Computed values

Formula	Space group	System	Theory	Remark	Result	measured
MgCdS2	I-42d	-	MACE-MPA-0 (machine-learned potential)	-	elastic tensor component C44 26.62 GPa	-
ZrSi3C2Ge2	P3m1	-	PET-MAD-S 1.6 (machine-learned potential)	-	modulus of rigidity (Hill average) 39.99 GPa; polycrystalline Young's modulus (Hill) 108.5 GPa; elastic tensor component C11 185.5 GPa; elastic tensor component C12 88.36 GPa; elastic tensor component C13 74.25 GPa; elastic tensor component C33 311.3 GPa	-
W	Im-3m	-	DFT (PBE)	-	elastic tensor component C44 144.9 GPa; Poisson's ratio (Hill) 0.287; longitudinal sound speed in the polycrystalline material 5.170 km/s; aggregate shear-wave velocity V_S 2.827 km/s; Debye temperature derived from elastic moduli 372.1 K	C44 = 160 GPa (bcc), Poisson's ratio = 0.28 (bulk), longitudinal speed of sound = 5220 m/s (298 K, annealed), transverse speed of sound = 2.89 km/s (polycrystal, 295 K), Debye temperature = 310 K (approximate value)
willemite-II Si3N4	I-43d	+0.8% uniaxial strain along [001]	DFT (PBE)	doubtful: the k-points may have missed a band edge, or a crossing of bands	m_e* 0.71 mₑ	Si3N4 (amorphous): electron mass = 0.5 m_e (film, approximate value)
zinc-blende cobalt mononitride	-	uniaxial strain ε = -2.4% along [111]	PET-OMAD-S (machine-learned potential)	without LO-TO splitting	highest-frequency Γ mode without LO–TO splitting 641 cm-1	-
Ce2BiO2	I4/mmm	+3% biaxial strain in the (100) plane, other dimensions held	DFT (PBEsol)	-	net magnetic moment μ 0.25 μB/atom	-
rhombohedral ordered In0.5Al0.5Sb	R3m, No. 160	8 GPa	r2SCAN+D4	-	cell volume per atom 28.3 A^3/atom	-
ScGeSe2I	I-4m2	-2.4% biaxial strain in the (001) plane	DFT (PBEsol)	-	calculated min. direct gap 0.807 eV	-
hexagonal ordered InSe0.5S0.5	P-6m2, No. 187	-	vdW-DF-C09	-	calculated E_gap 0.45 eV	-
orthorhombic ordered Ga0.5Al0.5Sb0.75As0.25	Fmm2, No. 42	-	PET-OMat-S (machine-learned potential)	-	cell volume per atom 28.4 A^3/atom	-
monoclinic Al2CuAg	P2/m, No. 10	biaxially strained by -1.2% in the (001) plane	rev-vdW-DF2	-	calculated E_gap 0.00 eV	-
trigonal Ga2YN3	P-3m1, No. 164	-	HSE03	-	calculated E_gap 2.03 eV	-
triclinic Ni4CrAg5O10	P-1, No. 2	-	PBE+U	-	unit-cell edge length a 5.373 Å; cell parameter along the b axis 5.445 Å; lattice parameter c 8.353 Å	-
rhombohedral ordered Mg0.2Cd0.2Zn0.6Se	R3m, No. 160	-	PET-OMat-S (machine-learned potential)	-	formation energy from the elements -0.78 eV/atom	-
orthorhombic ordered SnS0.875Se0.125	Fmm2, No. 42	-	r2SCAN+rVV10	doubtful: it includes the strain energy of another functional's geometry	formation energy from the elements -0.53 eV/atom	-
rhombohedral SnCu2Ag	R3m, No. 160	8 GPa	DFT (PBEsol)	-	density of states N(E) averaged over approximately E_F ± 0.2 eV 0.208 states/eV per atom	-
rhombohedral AlAuAsCl	R3m, No. 160	-	PBEsol+D3(BJ)	-	lowest zone-centre optic mode frequency (negative when imaginary) -41.90 cm-1	-
TiTaNbC3	P3m1	-	DFT (PBEsol)	-	density of states N(E) averaged over approximately E_F ± 0.4 eV 0.330 states/eV per atom	-
trigonal Sn2MgO3	P3m1, No. 156	-	HSE06@PBE	-	calculated E_gap 1.21 eV	-
rutile hafnium(IV) oxide	-	biaxially strained by -3% in the (001) plane	GW (G0W0 from PBE)	-	calculated min. direct gap 5.461 eV	unstrained HfO2 (monoclinic, P21/c): smallest direct gap = 5.61 eV (powder, 300 K, diffuse reflectance)
cubic TiMg4N4	P-43m, No. 215	-	DFT (PBEsol)	-	bulk elastic modulus 134 GPa	-
SnHfS2Se2	-	nanosheet, uniaxial strain ε_yy = -3%, y in-plane and ⊥ shortest lattice vector	HSE06 hybrid DFT	-	calculated min. direct gap 1.017 eV	-
monoclinic PbNa4O3	Cc, No. 9	-	r2SCAN meta-GGA	-	crystal density 4.222 g/cm^3; mean distance to the closest neighbouring atom 2.217 Å; unit-cell edge length a 5.846 Å; cell parameter along the b axis 16.72 Å; lattice parameter c 5.922 Å; conventional-cell β 109.4 deg	-
monoclinic ordered WS0.5Se1.5	C2/m, No. 12	biaxially strained by +1% in the (100) plane	r2SCAN+D3(BJ)	-	unit-cell edge length a 26.35 Å; cell parameter along the b axis 3.299 Å; lattice parameter c 5.709 Å; crystal density 8.714 g/cm^3; mean distance to the closest neighbouring atom 2.473 Å; shortest Se nearest-neighbour distance 2.531 Å	-
Ti4CdAlC2	P-6m2	+0.8% biaxial strain in the (10-10) plane	PET-OMAD-S (machine-learned potential)	-	cell volume per atom 14.2 A^3/atom	-
monoclinic ordered Hg0.5Zn0.5S0.625Se0.375	Cm, No. 8	uniaxial strain ε = +2% along [100]	MACE-MPA-0 (machine-learned potential)	-	E(ε) − E(0) 1.834 meV/atom; longitudinal stress in uniaxial tension (+) or compression (−) 1.202 GPa	-
CsAg3O2	P-3m1	-	LAK	doubtful: it includes the strain energy of another functional's geometry	formation energy from the elements -0.59 eV/atom	-
FeB2N3	R32	-2.4% biaxial strain in the (0001) plane, other dimensions held	rev-vdW-DF2	-	mean distance to the closest neighbouring atom 1.490 Å; shortest Fe nearest-neighbour distance 1.747 Å; longest center-to-vertex distance in the Fe coordination polyhedron 1.747 Å	-
cristobalite-type germanium(IV) oxide	P4_12_12, No. 92	-	r2SCAN meta-GGA	-	formation energy from the elements -1.77 eV/atom	GeO2 (phase not stated): formation enthalpy = -538 kJ/mol (298 K)
rhombohedral Hf3SSe5	R3, No. 146	biaxially strained by -1% in the (0001) plane	SCAN	-	orientationally averaged effective hole mass (harmonic average) 0.279 mₑ	-
RuNiSi4	R-3m	at 7.5 GPa	DFT (PBEsol)	-	cell volume per atom 13.3 A^3/atom	-
rhombohedral ordered AlAs0.5Sb0.5	R3m, No. 160	-	DFT (PBEsol)	-	calculated min. direct gap 0.324 eV	-